Computed values

Compound; Space group; System; Functional; Remark; Result; lab value
ordered K0.5Na0.5ZnF3; Fm-3m, #225; -1.5% uniaxial strain along [001]; DFT (PBE); doubtful; hole mass (harmonic mean over directions) 1.122 m_e; -
ordered Sn2.5Ge1.5Pb; Cm, #8; -; DFT (PBEsol); -; formation energy 0.12 eV per atom; -
Bi2In2Pd3Co3; Pmm2, #25; +2% biaxial strain in the (010) plane; DFT (PBEsol); -; calculated band gap 0.00 eV; -
Al5InN6; P4/mmm; -; PET-MAD-S 1.6 (machine-learned potential); -; volume 9.2 Å³ per atom; -
YLa3O6; Pm, #6; -; MACE-MPA-0 (machine-learned potential); -; volume 15.9 Å³ per atom; -
SnMgGe2N4; Cm; +2.4% biaxial strain in the (001) plane; DFT (PBEsol); doubtful; "hole mass (harmonic mean over directions) 1.000 m_e; energy relative to the unstrained cell 9.398 meV/atom"; -
TiNiGeV; Pmn21, #31; -; DFT (r2SCAN); -; volume 13.7 Å³ per atom; -
Nb2Sc; P63/mmc, #194; -; DFT (PBEsol); -; "density 6.841 g/cm³; mean distance to the nearest neighbour 2.783 Å; lattice constant a 4.805 Å; lattice constant c 5.604 Å; mean distance from the Sc site to its 11 nearest neighbours 2.961 Å"; -
Sn3ZrS8; -; two-dimensional crystal, -2.4% biaxial strain in its plane; DFT-LDA; -; ionization potential 6.63 eV; -
SnSi3C4; Amm2; +1.6% uniaxial strain along [100]; DFT (PBEsol); -; mean electron effective mass 0.29 electron masses; -
TaAl2SbO8; P2, #3; -; DFT (PBEsol); -; mean electron effective mass 0.66 electron masses; -
GaTiLa2O6; R-3, #148; -; DFT (PBE); doubtful: it includes the strain energy of another functional's geometry; formation energy -2.85 eV per atom; -
SnGaCuAg5; Pmm2, #25; -; DFT (PBE); -; "lattice constant a 4.678 Å; lattice constant b 5.956 Å; lattice constant c 5.088 Å; density 9.270 g/cm³; mean distance to the nearest neighbour 2.841 Å; shortest distance from Ga to its first shell of neighbours 2.813 Å"; -
Nb8C5N; Cmmm, #65; -0.5% biaxial strain in the (010) plane; PET-OMat-S (machine-learned potential); -; volume 12.6 Å³ per atom; -
Al2GaIn3N6; P3m1, #156; -; DFT (PBEsol); doubtful: the gap is so narrow that the bands may be inverted; hole mass (harmonic mean over directions) 0.275 m_e; -
B2 FeCo; -; -; MEAM (force field); -; volume 11.7 Å³ per atom; volume 11.66 Å³/atom (diffraction)
GaBAsSb; P3m1, #156; -; DFT (PBEsol); -; formation energy 0.23 eV per atom; -
ordered W0.5Mo0.5SeTe; P-6m2, #187; -1.2% biaxial strain in the (0001) plane; rev-vdW-DF2; without LO-TO splitting; highest zone-center phonon frequency 334 cm⁻¹; -
CdCoF4; Cmmm; -; PBEsol+U; -; mean electron effective mass 0.47 electron masses; -
ordered Hf0.5Ti0.5O2; Pmn21, #31; at 20 GPa; PET-OMat-S (machine-learned potential); -; volume 10.7 Å³ per atom; -
ordered Cs0.5Rb0.5SnCl3; P4/mmm, #123; at 1 GPa; SevenNet-0+D3(BJ) (machine-learned potential); -; volume 32.7 Å³ per atom; -
ordered Hf0.25Zr0.75S2; P-43m, #215; -; DFT (PBE); -; formation energy -1.36 eV per atom; -
Cr2IrB2; Pnnm; -; DFT (PBE); -; largest spin moment on one atom 0.000 μB; -
Mo; Fm-3m, #225; -; DFT (PBEsol); -; volume 15.5 Å³ per atom; Mo (Im-3m): volume 15.57 Å³/atom (diffraction)
In6AsSb5; P3m1, #156; +3% biaxial strain in the (0001) plane, other dimensions held; DFT (PBEsol); -; "energy relative to the unstrained cell 18.40 meV/atom; mean in-plane stress, positive in tension 2.727 GPa"; -
In2GaTe4; P3m1; -; vdW-DF-C09; -; formation energy -0.21 eV per atom; -
CdBr2; -; two-dimensional crystal; DFT (PBEsol); -; electron affinity 3.89 eV; -
GaPN2O; Cm, #8; -3% biaxial strain in the (001) plane; HSE06@PBE; -; calculated band gap 5.66 eV; -
Ge5STe4; I4/mmm; -; DFT (PBE); doubtful: the gap is so narrow that the bands may be crossed or inverted; calculated band gap 0.08 eV; -
AlBN2; Amm2, #38; -; rev-vdW-DF2; -; hole mass (harmonic mean over directions) 1.224 m_e; -
TaSbO5; Pm; -; DFT-LDA; -; mean electron effective mass 0.49 electron masses; -
Al3ScO6; R3, #146; -; DFT (PBE); -; mean electron effective mass 2.48 electron masses; -